With r²SCAN, we obtain for rock-salt AlN a lattice thermal conductivity (κxx + κyy + κzz)/3 at 300 K of 80.20 W/m-K and a directionally averaged lattice thermal conductivity at 300 K without isotope scattering of 80.26 W/m-K. Measurements on AlN (P63mc) find a thermal conductivity of 170 W/(m K) (packaging material).
With PET-OMat-S (machine-learned potential), we obtain for ferroelectric LiTaO3 in R3c, no. 161 a lattice thermal conductivity (κxx + κyy + κzz)/3 at 300 K of 5.772 W/m-K, a phonon thermal conductivity κph in the plane normal to c at 300 K of 4.898 W/m-K, a lattice thermal conductivity κL along c at 300 K of 7.520 W/m-K and a directionally averaged lattice thermal conductivity at 300 K without isotope scattering of 5.782 W/m-K. In the lab, it shows a thermal conductivity of 4.04 W/(m K) (single crystal, manufacturer's value), a thermal conductivity of 4.4 W/(m K) (298 K) and a thermal conductivity of 4.2 W/(m K) (single crystal).
Calculations on 2H-SnS2 with PET-OMAD-S+D3(BJ) (machine-learned potential) yield a lattice thermal conductivity (κxx + κyy + κzz)/3 at 300 K of 9.954 W/m-K, a phonon thermal conductivity κph in the plane normal to c at 300 K of 13.56 W/m-K, a lattice thermal conductivity κL along c at 300 K of 2.750 W/m-K and a directionally averaged lattice thermal conductivity at 300 K without isotope scattering of 10.23 W/m-K. As measured, SnS2 (P-3m1) has a thermal conductivity of 3.45 W/(m K) (nanostructure, 16 nm, in the basal plane, 295 K, microfabricated thermoelectric measurement platform).
Calculations on zinc-blende CdO with PET-MAD-S 1.6 (machine-learned potential) yield a lattice thermal conductivity (κxx + κyy + κzz)/3 at 300 K of 14.29 W/m-K and a directionally averaged lattice thermal conductivity at 300 K without isotope scattering of 14.78 W/m-K.
Calculations on InAl2PAs2 in P3m1 with PET-MAD-S 1.6 (machine-learned potential) yield a lattice thermal conductivity (κxx + κyy + κzz)/3 at 300 K of 22.15 W/m-K, a phonon thermal conductivity κph in the plane normal to c at 300 K of 26.20 W/m-K, a lattice thermal conductivity κL along c at 300 K of 14.04 W/m-K and a directionally averaged lattice thermal conductivity at 300 K without isotope scattering of 22.17 W/m-K.
Calculations on BeHg3Te4 in P-43m with r²SCAN (remark: doubtful) yield a lattice thermal conductivity (κxx + κyy + κzz)/3 at 300 K of 1.176 W/m-K and a directionally averaged lattice thermal conductivity at 300 K without isotope scattering of 1.179 W/m-K.
Calculations on tetragonal Ga2AsP in P-4m2, no. 115 (3 + 3 superlattice) with r²SCAN yield a lattice thermal conductivity (κxx + κyy + κzz)/3 at 300 K of 33.71 W/m-K, a phonon thermal conductivity κph in the plane normal to c at 300 K of 38.08 W/m-K, a lattice thermal conductivity κL along c at 300 K of 24.98 W/m-K and a directionally averaged lattice thermal conductivity at 300 K without isotope scattering of 34.67 W/m-K. Experiment gives GaP0.5As0.5 (alloy, F-43m) a thermal conductivity of 0.14 W/(cm K) (polycrystal, 273 K, Te-, Se- or Si-doped, n = 2-4e18 cm-3).
Calculations on rock-salt BaSe in Fm-3m, no. 225 with r²SCAN yield a lattice thermal conductivity (κxx + κyy + κzz)/3 at 300 K of 8.686 W/m-K and a directionally averaged lattice thermal conductivity at 300 K without isotope scattering of 8.937 W/m-K.